First-principles data

At the phonons at Γ and the response to a field (r²SCAN+rVV10) level, hexagonal antiperovskite Ba₃SbN (P6₃/mmc) shows an AMSET input static dielectric constant ε_0 of 32.5 and an effective phonon energy for polar optical scattering of 25 meV. At the HSE06, on the structure from r²SCAN+U, of the electrons alone, at long wavelengths level, monoclinic VDy₂O₅ (P2₁/c) shows a birefringence δ of 0.134 and a n of 1.994. According to HSE06+D3, rhombohedral Bi₈Te₃ (R-3m) has a formation energy per atom of -0.12 eV per atom. At the linear response in r²SCAN level, monoclinic Sc₅O₇ (C2/m) shows a total EPC strength of 0.301. According to r2SCAN meta-GGA, orthorhombic ordered Ga₀.₇₅Al₀.₂₅N (Pmn2₁) (temperature: 300) has a r2SCAN-BTE phonon thermal conductivity at 300 K, maximised over all directions of 135.50 W/(m K), a κ_L (avg., isotopically pure, 300 K, r2SCAN-BTE) of 140.83 W/(m K), a Γ_4ph/Γ_total of heat-carrying phonons at 300 K (r2SCAN, BTE) of 3.0 %, a phonon mean free path at which the normalized cumulative κ_L reaches 0.5 (BTE with r2SCAN, T = 300 K) of 645.3 nm, a lattice thermal conductivity along the a axis at 300 K from the Boltzmann transport equation with r2SCAN of 129.15 W/(m K) and a lattice thermal conductivity along the b axis at 300 K (BTE, r2SCAN) of 129.72 W/(m K). According to r²SCAN+rVV10, a (101)-oriented monoclinic WTa₅ surface (C2/m) has a work function of 4.96 eV. At the r2SCAN meta-GGA level, Ba5V5O14 (P-3m1) shows a formation energy per atom of -2.99 eV per atom. At the the Boltzmann equation for a metal (on r²SCAN's electron-phonon coupling, with PBEsol's spin-orbit correction) level, tetragonal CrTa₂B₂ (P4/mbm) shows an electron λ_mfp (300 K, r2SCAN, any SOC correction applied) of 9.9 nm, an electron-phonon resistivity ρ_e-ph at T = 300 K of 38.78 μΩ-cm, a r2SCAN square-wire resistivity ρ (w = 8 nm, T = 300 K, any SOC correction included) of 47.7 μΩ-cm, a Drude momentum relaxation time of electrons at 300 K in r2SCAN, with any spin-orbit coupling correction included of 24.8 fs, a maximum-to-minimum directional resistivity ratio from r2SCAN with any spin-orbit coupling correction of 1.32 and an electrical resistivity due to phonon scattering at 300 K in the direction of highest conductivity (r²SCAN plus any spin-orbit coupling correction) of 32.56 μΩ-cm. At the r²SCAN+rVV10 level, a (102)-oriented orthorhombic Sc₂Si surface (Pnma) shows a surface energy per unit area of 1.68 J/m^2. At the HSE06 hybrid DFT level, Na2Ti12O25 (P1) shows a static k value of 30.9. At the a fit to the RPA's screening (on r²SCAN's bands) level, Hf(CN2)2 (Pbcn) shows a screening parameter μ of 1.19 Å⁻¹. According to r²SCAN+rVV10, Ag2MgGeTe4 (I-4) has a theoretical band-gap energy of 0.65 eV. At the r2SCAN meta-GGA level, a (110)-oriented tetragonal AlW₂B₂ surface (P4/mbm) shows a surface energy per unit area of 2.73 J/m^2. At the r²SCAN with the gap of HSE06, with independent particles level, trigonal ZnMg₂As₂ (P3m1) shows a largest principal static electronic refractive index n(0) of 3.32 and a Wemple–DiDomenico oscillator energy of 3.8 eV. At the r²SCAN+rVV10 level, cubic BiSr₃O (Pm-3m) shows a volume of 27.0 Å^3/atom. At the r2SCAN meta-GGA level, a (100)-oriented orthorhombic Y₂BaTe₄ surface (Pnma) shows a surface energy per unit area of 0.42 J/m^2. According to r2SCAN meta-GGA, hexagonal RhV₂C (P6₃/mmc) has a mass density of 7.92 g/cm³, a decomposition energy (negative if stable) of 14 meV per atom, a cohesive energy (E_coh) of 6.15 eV per atom and a DOS(E_F) of 0.77 per eV per atom. According to HSE06 hybrid DFT, seligmannite (CuPbAsS₃) has a highest zone-centre vibrational wavenumber from HSE06, excluding the LO shift of 385 1/cm, a Raman scattering efficiency of the strongest peak in the 150–450 cm⁻¹ range (HSE06) of 1460.5 10⁻⁹ per cm and steradian, a total Raman dS/dΩ (HSE06, non-LO modes, 150–450 cm⁻¹) of 4876.2 10⁻⁹ per cm and steradian, a HSE06 peak area of the strongest Raman mode in the 150–450 cm⁻¹ region, normalized to the area of the entire spectrum of 17 % and a Raman shift of the strongest line from 150 to 450 cm⁻¹ calculated with HSE06 of 377 1/cm. According to r2SCAN meta-GGA, a (0001)-oriented rhombohedral Ga₃Pt₃Mg surface (R-3) has a surface energy per unit area of 1.05 J/m^2. According to HSE06+D3, Ga2BiAs (I-42d) has a theoretical smallest direct band-gap energy E_g,dir of 0.15 eV, a theoretical electronic band gap E_g with SOC included of 0.00 eV, a mass density of 6.81 g/cm³ and a decomposition energy (negative if stable) of 43 meV per atom. At the r²SCAN+rVV10 level, tetragonal OsGd₂ (I4/mmm) shows a theoretical band-gap energy of 0.00 eV. According to G₀W₀@r²SCAN, before the exciton, zircon-type ZrSiO₄ has a theoretical E_g (G0W0, no excitonic correction) of 7.35 eV. According to r²SCAN with spin-orbit coupling, rhombohedral GeAs₂Te₄ (R-3m) has a band gap calculated with r2SCAN including spin-orbit coupling of 0.14 eV. At the Boltzmann equation in r²SCAN level, ThGeO4 (I41/amd) shows a wave-like tunneling fraction of the lattice thermal conductivity at 300 K from the Boltzmann transport equation with r2SCAN of 3.00 %, a ratio of κ_L in the most conductive direction to that in the least conductive at 300 K (Boltzmann transport, r²SCAN) of 1.15, a r2SCAN BTE phonon thermal conductivity κ_ph in the direction of poorest heat conduction at 300 K of 10.69 W/(m K), a mean relative phonon linewidth at 300 K (BTE, r2SCAN) of 1.30 % and a mean phonon thermal conductivity at 300 K calculated with the r2SCAN functional of 11.22 W/(m K). At the r2SCAN meta-GGA level, trigonal Ir₂Sr₄O₉ (P-3m1) shows a volume of 14.4 Å^3/atom. According to isotropic Eliashberg theory in r²SCAN, Sc5GeS4 (I4/m) has a superconducting T_c within the isotropic approximation to Eliashberg theory of 0.4 K. According to r2SCAN meta-GGA, orthorhombic RuSc₃Si₃ (Pnma) has a bulk modulus B_0 of 127 GPa. According to r²SCAN+U, Reuss's bound at 300 K, SrBi3Fe3TiO12 (R3) has a r2SCAN+U Reuss bulk modulus B_R at 300 K of 105.0 GPa. According to r2SCAN meta-GGA, the (210) surface of Nb3P (Pm-3n) has a surface energy per unit area of 1.96 J/m^2. At the r2SCAN meta-GGA level, trigonal V₂TiC₃ (P-3m1) shows a net magnetic moment μ of 0.00 μB/atom. At the r2SCAN meta-GGA level, orthorhombic TiAsTe (Immm) shows a volume of 20.3 Å^3/atom. When it is measured, the volume is 20.00 Å³/atom (153 K, diffraction). At the r²SCAN+rVV10 level, Zr2SeS5 (Pm) shows a mass density of 4.06 g/cm³, a decomposition energy (negative if stable) of 3 meV per atom and a cohesive energy (E_coh) of 5.17 eV per atom.